Simulation summary

## InGeS3 (C2/m), -2% biaxial strain in the (001) plane
HISS results
calculated lowest direct bandgap: 2.445 eV

## V2MoO8 (Cmm2), biaxial ε∥ = -2%, (001) plane
HSE12 results
calculated lowest direct bandgap: 3.284 eV

## double perovskite Sr2AlNbO6, biaxial ε∥ = +2%, (001) plane
HSE06 results
calculated lowest direct bandgap: 4.475 eV
total energy per atom referenced to zero strain: 9.040 meV per atom
half-trace of the in-plane stress tensor (compression negative): 6.182 GPa

## Cu3AsS4 (P-43m), +1.6% biaxial strain in the (001) plane
HSE06 results
remark: doubtful
calculated lowest direct bandgap: 0.816 eV
measured: unstrained Cu3AsS4 (Pmn21): smallest direct gap = 1.44 eV (optical and photocurrent spectra)

## NaLaTe2 (R-3m)
HSE06 results
calculated lowest direct bandgap: 2.862 eV
hole effective mass (harmonic mean over directions): 0.790 m₀

## GaAsS3Se (P1)
LDA results
calculated lowest direct bandgap: 1.569 eV

## clinosafflorite (CoAs2)
LC-ωPBE results
calculated lowest direct bandgap: 3.883 eV
measured: band gap = 0.35 eV (thermal gap, approximate)

## MgCd2Zn3Te6 (Pmm2)
HSE06 results
calculated lowest direct bandgap: 2.020 eV

## ordered Cs0.4Li0.6At (C2/m), biaxial ε∥ = +3.6%, (100) plane
HISS+SOC results
calculated lowest direct bandgap: 3.100 eV

## TlSbF4 (C2), in the unit cell of TlAsF4
vdW-DF3-opt2 results
calculated lowest direct bandgap: 3.801 eV

## SnSi5 (P3m1), +3% biaxial strain in the (0001) plane
B3PW91 results
calculated lowest direct bandgap: 1.240 eV

## Y2InCu3O6 (C2/m), under 4 GPa pressure
DD-RSH-CAM+SOC results
calculated lowest direct bandgap: 4.194 eV

## ordered SbSeBr0.25Cl0.75 (P3m1), -3.6% [1-100] uniaxial strain, lateral dimensions fixed
HSE06+D3(BJ) results
calculated lowest direct bandgap: 1.403 eV

## CsCl-type CsI, under 1 GPa pressure
r2SCAN0 results
calculated lowest direct bandgap: 6.130 eV
measured: CsI (CsCl type, Pm-3m) at ambient pressure: band gap = 6.1 eV (mostly low-temperature values)

## CsLaS2 (R3m)
vdW-DF-C09 results
calculated lowest direct bandgap: 2.573 eV

## Na2LiAg3C6 (R32), uniaxial strain ε = +0.75% along [11-20]
DD-RSH-CAM results
calculated lowest direct bandgap: 4.794 eV